Computed values

Formula & Space group & System & Theory & Remark & Result & measured \\
\hline
Cd1 Sb2 & Pna2$_{1}$, No. 33 & - & r²SCAN & - & hole effective mass m$_{h}$* harmonically averaged over directions 0.382 m_0 & - \\
As3 Ga4 P1 & Amm2, No. 38 & - & GFN1-xTB (tight binding) & - & atomic volume 23.6 Å³/atom & - \\
Se1 V1 & P-6m2, No. 187 & - & r²SCAN & - & crystal density 6.981 g/cm^3; average distance from each atom to its closest neighbor 2.510 Å; length of lattice vector a 3.314 Å; c 3.249 Å; avg. NN distance at the V site (6 neighbors) 2.510 Å & - \\
post-perovskite MgGeO$_{3}$ & Cmcm, No. 63 & under biaxial strain of +1% in the (100) plane, other dimensions fixed & r²SCAN & without LO-TO splitting & ω$_{max}$(Γ) 729 cm⁻¹ & unstrained MgGeO3 (R-3): highest zone-centre phonon 722 cm⁻¹ (powder, Raman and infrared spectroscopy) \\
Au1 Ba1 Na1 Se2 & P2/c, No. 13 & - & r²SCAN & - & crystal density 5.696 g/cm^3; average distance from each atom to its closest neighbor 2.710 Å; length of lattice vector a 7.402 Å; unit cell dimension b 5.069 Å; c 8.258 Å; conventional unit cell angle β 104.2 deg & - \\
H4 Te1 Y2 & R-3m, No. 166 & - & AM05 & - & hole effective mass m$_{h}$* harmonically averaged over directions 0.103 m_0 & - \\
F1 H2 K2 Rb1 & I4/mmm, No. 139 & (001) plane strained biaxially by -0.75% & LAK & - & atomic volume 21.7 Å³/atom & - \\
Ca1 Cl6 Mn1 & C2, No. 5 & - & rVV10 & - & electron effective mass 1.57 m_0 & - \\
Ag2 Ba1 & P6/mmm, No. 191 & - & HSEsol & without LO-TO splitting & ω$_{max}$(Γ) 129 cm⁻¹ & - \\
BaCa3Te4 & Pm-3m & - & r²SCAN & - & atomic volume 35.9 Å³/atom & - \\
C3 Si4 Sn3 & R3m, No. 160 & (0001) plane strained biaxially by +2% & GGA-PBEsol & - & average in-plane stress (σ$_{xx}$ + σ$_{yy}$)/2 (tensile > 0) 2.550 GPa & - \\
Cd3IrAu2 & P4/mmm & on the lattice of Mg3IrAu2 & r²SCAN & - & average distance from each atom to its closest neighbor 2.768 Å; average distance from the Cd site to the atoms in its nearest-neighbour shell 2.915 Å & - \\
Al3 Pt1 Ta1 Ti1 & Amm2, No. 38 & - & GGA-PBEsol & - & bulk modulus B$_{0}$ 161 GPa & - \\
B1 InN & - & (110) plane strained biaxially by -1.6% & DFT-LDA & - & energy relative to the unstrained structure 8.345 meV/atom; average in-plane stress (σ$_{xx}$ + σ$_{yy}$)/2 (tensile > 0) -6.618 GPa & - \\
Cs1 F3 K2 & P-3m1, No. 164 & - & r²SCAN & - & crystal density 3.471 g/cm^3; average distance from each atom to its closest neighbor 2.738 Å; length of lattice vector a 3.920 Å; c 9.638 Å; avg. NN distance at the F site (6 neighbors) 2.780 Å & - \\
YSbV2O8 & I-4m2 & - & HSE & - & lowest ω$_{opt}$(Γ) (< 0 if imaginary) -126.0 cm⁻¹ & - \\